{"compound": "WMoS4", "space_group": "C2/m", "system": "sheet, 2 layers", "method": "PBE+D3(BJ)", "electron affinity [eV]": 4.14}
{"compound": "Ge5 Si1", "space_group": "P3m1", "system": "(11-20)-oriented surface, 6.1 Å thick hydrogen-passivated film", "method": "PBE", "electron affinity [eV]": 3.40}
{"compound": "YAl3N4", "space_group": "C2/m", "system": "(100) surface, 14.8 Å film", "method": "PBE", "electron affinity [eV]": 2.50}
{"compound": "S3 Sb2", "space_group": "Pnma", "system": "sheet, 1L", "method": "PBE+D3", "electron affinity [eV]": 4.05}
{"compound": "Cs2O", "space_group": "R-3m", "system": "(11-20) surface, 6.4 Å film", "method": "PBE+D3(BJ)", "electron affinity [eV]": 1.63, "expt.": "Cs2O (R-3m): electron affinity 0.6 eV (approximate)"}
{"compound": "wurtzite ZnSe", "space_group": "P63mc", "system": "(10-10)-oriented surface, film 6.9 angstroms in thickness", "method": "PBE", "electron affinity [eV]": 3.72, "expt.": "ZnSe (F-43m): electron affinity 4.09 eV (300 K)"}
{"compound": "Cd3 S1 Se1 Te1", "space_group": "Imm2", "system": "(010)-oriented surface, film 8.9 angstroms in thickness", "method": "PW91", "electron affinity [eV]": 4.30}
{"compound": "Bi2 Se1 Te2", "space_group": "R-3m", "system": "sheet, number of layers: 2", "method": "HSE06@PBE", "electron affinity [eV]": 4.44}
{"compound": "Br1 I1 S2 Sb2", "system": "substitutional Se impurity at the I site in a sheet, dopant: Se, 16.7%", "method": "HSEsol", "electron affinity [eV]": 5.63}
{"compound": "Pb1 Sr1 Te2", "space_group": "R-3m", "system": "(11-20)-oriented surface, film 9.4 angstroms in thickness", "method": "PBE", "electron affinity [eV]": 3.03}
{"compound": "Ge1 Mg1 O4 Sn2", "system": "sheet", "method": "PBEsol", "remark": "doubtful", "electron affinity [eV]": 2.83}
{"compound": "Ge3 Si1 Sn2", "space_group": "P3m1", "system": "(11-20)-oriented surface, 6.3 Å thick hydrogen-passivated film", "method": "rev-vdW-DF2", "electron affinity [eV]": 3.61}
{"compound": "2H-GaP", "system": "(10-10)-oriented surface, film 13.2 angstroms in thickness", "method": "PBEsol", "electron affinity [eV]": 4.07, "expt.": "GaP (cubic, F-43m): electron affinity 4 eV"}
{"compound": "ordered ZnS0.5Se0.5", "space_group": "P3m1", "system": "(11-20)-oriented surface, film 7.9 angstroms in thickness", "method": "r2SCAN", "electron affinity [eV]": 3.48}
{"compound": "F6 Rb1 Sn1 Tl1", "space_group": "P3m1", "system": "(11-20)-oriented surface, film 9.3 angstroms in thickness", "method": "HSE06", "electron affinity [eV]": 2.47}
{"compound": "Mn1 P1 S3", "space_group": "C2/m", "system": "sheet, 1L", "method": "r2SCAN+rVV10", "remark": "not the ground state", "electron affinity [eV]": 4.86}
{"compound": "As1 In3 P2", "space_group": "P3m1", "system": "(11-20)-oriented surface, film 8.3 angstroms in thickness", "method": "r2SCAN", "electron affinity [eV]": 3.81}
{"compound": "SrLi4CTe", "space_group": "R3m", "system": "(11-20) surface, 4.3 Å film", "method": "LDA", "remark": "doubtful: the cells may differ in a second way, such as a distortion that only some of them made, so their differences needn't come from the stated change", "electron affinity [eV]": 2.16}
{"compound": "Mo4 S5 Se1 Te2", "space_group": "Cm", "system": "sheet, 1L", "method": "PBE0@PBE", "remark": "doubtful", "electron affinity [eV]": 3.04}
{"compound": "O2 Zr1", "space_group": "Pca21", "system": "(100)-oriented surface, film 5.3 angstroms in thickness", "method": "vdW-DF-cx", "electron affinity [eV]": 3.42, "expt.": "O2 Zr1 (phase not stated): electron affinity 2.4 eV"}
{"compound": "TaNbSe2S2I4", "system": "sheet", "method": "PBE0@PBE", "electron affinity [eV]": 2.87}
{"compound": "alpha-GaN", "system": "(10-10)-oriented surface, film 8.3 angstroms in thickness", "method": "r2SCAN", "electron affinity [eV]": 3.82, "expt.": "electron affinity 4.06 eV ((10-10) face, scanning tunnelling spectroscopy in vacuum)"}
{"compound": "ferroelectric LiTaO3", "space_group": "R3c", "system": "(11-20) surface, 5.1 Å film", "method": "PBE", "electron affinity [eV]": 2.35}
{"compound": "C2 Mg1", "space_group": "I4/mmm", "system": "(001)-oriented surface, film 14.1 angstroms in thickness", "method": "PBEsol", "electron affinity [eV]": 4.81}
{"compound": "Sb2 Sn1 Te4", "space_group": "R-3m", "system": "sheet, 1L", "method": "rVV10", "electron affinity [eV]": 4.39}
{"compound": "Al1 In1 O3", "space_group": "C2/m", "system": "(100)-oriented surface, film 6.4 angstroms in thickness", "method": "PBE", "electron affinity [eV]": 4.21}
{"compound": "SiO2", "space_group": "P21", "system": "(100) surface, 13.1 Å film", "method": "PBE", "electron affinity [eV]": 4.95, "expt.": "SiO2 (amorphous): electron affinity 0.9 eV (300 K, approximate)"}
{"compound": "Si2CGe", "space_group": "P3m1", "system": "(11-20) surface, 6.9 Å film", "method": "PBE", "electron affinity [eV]": 4.29}
{"compound": "vacancy-ordered double perovskite Rb2SnCl6", "system": "(111)-oriented surface, film 5.8 angstroms in thickness", "method": "PBE0@PBE", "electron affinity [eV]": 3.25}
{"compound": "InGaTe5", "space_group": "I-4", "system": "(100) surface, 11.9 Å film", "method": "RPBE", "electron affinity [eV]": 4.23}
{"compound": "Cd3 Hg2 S3 Se2", "space_group": "R3m", "system": "(11-20)-oriented surface, film 6.4 angstroms in thickness", "method": "PBE+D3(BJ)", "electron affinity [eV]": 4.19}
{"compound": "Ga2AlAs2Sb", "space_group": "P3m1", "system": "(11-20) surface, 6.3 Å film", "method": "PBE", "electron affinity [eV]": 4.69}